1. empressite (AgTe): LAK (remark: it relaxed far from the starting structure) a-axis length 21.250 angstrom, unit-cell parameter b 9.079 angstrom, c lattice constant 5.028 angstrom; vs experiment: a = 20.1, b = 8.882, c = 4.614 Å (diffraction, on the paper's own axes)
2. KSbSe2 (P-1): SCAN computed bandgap energy 1.6 eV
3. monoclinic LaPO4, geometry: r2SCAN: G0W0@r2SCAN, plus r2SCAN's shift by spin-orbit coupling computed bandgap energy 9.1 eV; vs experiment: band gap 8.7 eV
4. ZrNiSn half-Heusler: rev-vdW-DF2 formation energy from the elements -0.7 eV per atom
5. Zn2MoO4(SeO3) (P21): HSEsol formation energy from the elements -1.6 eV per atom
6. alpha-Bi2O2(SeO3) (Aem2): HSE06+D3 volume per atom 16 A^3/atom; vs experiment: volume 15.91 Å³/atom (293 K, diffraction)
7. CdCl2-type CoCl2: MS2 formation energy from the elements -0.9 eV per atom; vs experiment: formation enthalpy -325.5 kJ/mol (CdCl2 type)
8. CdMoTeO6 (P-42_1m): r2SCAN+rVV10, corrected for spin-orbit coupling formation energy from the elements -1.7 eV per atom
9. BiTeI (P3m1): vdW-DF2 (remark: without LO-TO splitting) highest phonon wavenumber at q = 0 (without LO–TO splitting) 132 cm-1; vs experiment: highest zone-centre phonon 150 cm⁻¹ (trigonal layered ambient-pressure phase, single crystal, polarised Raman spectroscopy)
10. orthorhombic CsPbBr3 (Pnma): revPBE+D3 B0 17 GPa; vs experiment: bulk modulus 17.5 GPa (orthorhombic perovskite, 300 K, high-pressure synchrotron powder XRD)
11. cubic ZnTe: optB86b-vdW volume per atom 29 A^3/atom; vs experiment: volume 28.22 Å³/atom (diffraction)
12. RuSe2 (Pa-3): MS2 volume per atom 18 A^3/atom; vs experiment: volume 17.41 Å³/atom (diffraction)
13. Lu2O3 (Ia-3): rev-vdW-DF2 formation energy from the elements -3.7 eV per atom; vs experiment: formation enthalpy -452.8 kcal/mol (298 K, combustion calorimetry)
14. rutile MgF2 (P4_2/mnm): PBE+D3 volume per atom 11 A^3/atom; vs experiment: volume 10.87 Å³/atom (diffraction)
15. Ba3NiSb2O9 (P6_3mc): RPBE volume per atom 15 A^3/atom; vs experiment: volume 14.15 Å³/atom (diffraction)
16. K2CuGa3Se6 (C2/c), cell and ions relaxed in r2SCAN+rVV10: B3LYP computed direct band gap 2.66 eV